First-principles data

A (132) slab of ZnBe2Te3 (Imm2) was studied in r²SCAN+rVV10, where its E_surf equals 0.52 J/m2.
Within r²SCAN, La2Fe2Co15 (R-3m) is found to have a heat of formation of -0.01 eV per atom.
HgO (Pm-3m) was studied in r²SCAN, where its majority-minus-minority spin polarisation of the current equals 0.00 %, its smallest principal plasma frequency equals 2.14 eV, its largest principal plasma frequency equals 2.14 eV, its product of bulk resistivity and electron mean free path equals 48.4 10⁻¹⁶ Ω m², its resistivity times electron mean free path along the axis where the product is smallest equals 48.4 10⁻¹⁶ Ω m² and its resistivity × electron MFP, worst axis equals 48.4 10⁻¹⁶ Ω m².
Within r²SCAN+rVV10, a (10-17) slab of InSb3Se6 (R3m) is found to have an E_surf of 0.41 J/m2.
Sc6Zr2O (C2/m) was studied in r²SCAN, where its heat of formation equals -0.66 eV per atom.
Y2Ge5 (Pmmn) was studied in GGA-PBEsol, where its bulk modulus B0 equals 82 GPa.
Within HSE, BaZn2O3 (Immm) is found to have a calculated minimum direct energy gap of 3.72 eV.
Within HSE, KLaW2O8 (potassium lanthanum tungstate) (C2/m) is found to have a calculated minimum direct energy gap of 5.31 eV, a bandgap calculated with spin–orbit coupling (SOC) of 5.25 eV, a crystallographic density Dx of 6.47 g/cm³ and an energy above the lowest-energy combination of other phases of -37 meV atom⁻¹.
Within r²SCAN, a (010) slab of Sc5SiTe5 (C2/m) is found to have a work function φ of 4.05 eV.
phenacite-type germanium nitride was studied in HSE, where its heat of formation equals -0.09 eV per atom. Experiment gives Ge3N4 (phase not stated) a formation enthalpy of -15.1 kcal/mol (298 K).
Ca2MgPd2 (Immm) was studied in r²SCAN, where its ωp,mid/ωp,max (principal values) equals 0.95, its planar-surface αs equals 35 %, its daylight transmittance at a film thickness of 10 nm equals 47 %, its plasmonic quality factor −ε1/ε2 at 633 nm equals 0.86, its reflectivity at 633 nm equals 65 % and its difference in %R between polarizations (λ = 633 nm) equals 21 points.
Within r²SCAN+rVV10, Ba5Ga6O14 (Cmc2_1) (remark: without LO-TO splitting) is found to have a highest optical phonon frequency at Γ of 749 cm-1.
HfAg3 (P4/nmm) was studied in r²SCAN, where its calculated energy gap equals 0.00 eV.
KAg2AsO4 (I-42m) was studied in HSEsol, where its high-frequency dielectric constant equals 3.44, its min ω_opt(Γ) equals -24 cm-1 and its maximum zone-center phonon frequency with LO-TO splitting equals 851 cm-1.
Within r²SCAN, scheelite-type calcium selenate is found to have a heat of formation of -1.81 eV per atom. Measurements on CaSeO4 (phase not stated) find a formation enthalpy of -1120 kJ/mol.
Zn2SiS4 (I-4) was studied in HSE, where its heat of formation equals -0.84 eV per atom.
Within r²SCAN, the (101) surface of Ti5VC5 (C2/m) is found to have a work function φ of 4.00 eV.
FeTaSe3 (P21/m) was studied in r²SCAN+rVV10, where its net spin moment equals 0.00 μB per atom.
CuCd2GaTe4 (I-42m) was studied in r²SCAN, where its electron-phonon coupling strength calculated with r2SCAN at a hole concentration of 0.1 per atom equals 0.22, its r2SCAN ωln for hole doping of 0.1 per atom equals 7.2 meV, its anisotropic Tc at a doping of 0.1 holes per atom (r2SCAN) equals 0.0 K and its superconducting critical temperature Tc at a hole concentration of 0.1 per atom in r2SCAN equals 0.0 K.
monoclinic zirconia was studied in r²SCANh, where its mean atomic volume equals 11.7 Å3/atom. When it is measured, the volume is 11.70 Å³/atom (diffraction).
Within Boltzmann equation in r²SCAN, with Ba's mass set to 20, BaGa2SiS6 (P1) (temperature: 300, grain: 20, mass of: Ba, mass: 20.0) is found to have an orientation-averaged phonon thermal conductivity at room temperature from the Boltzmann transport equation using r²SCAN and a modified mass for one element of 1.79 W/(m K), a largest eigenvalue of κ_lat (r2SCAN, phonon BTE, T = 300 K, one element's mass altered) of 1.85 W/(m K), a lattice thermal conductivity along the least conductive direction at room temperature (BTE, r2SCAN, one element's atomic mass modified) of 1.68 W/(m K), a κ_lat anisotropy ratio (max/min) at room temperature from the r2SCAN phonon BTE with mass substitution on a single element of 1.10, an isotopically pure average lattice thermal conductivity at room temperature (r2SCAN, BTE, one element's mass changed) of 1.81 W/(m K) and a mean phonon Γ/ω at room temperature (r2SCAN BTE, atomic mass of one species altered) of 1.82 %.
Ti3Ge (Cmcm) was studied in r²SCAN (remark: the magnetic order is undecided), where its net spin moment equals 0.00 μB per atom.
Within r²SCAN, Ba4Nb2WO12 (R-3m) is found to have a shear modulus of 57 GPa and an elastic modulus (E) of 146 GPa.
Nd2IrAg (P2_1/m) (wavelength: 350, thickness: 10) was studied in GGA-PBEsol, where its b* color value (+ yellow, − blue) equals -2, its CIE 1976 a,b chroma equals 2, its planar-surface αs equals 43 %, its daylight transmittance at a film thickness of 10 nm equals 23 %, its spectral width of the hyperbolic region equals 0.00 eV and its difference in %R between polarizations (λ = 350 nm) equals 5 points.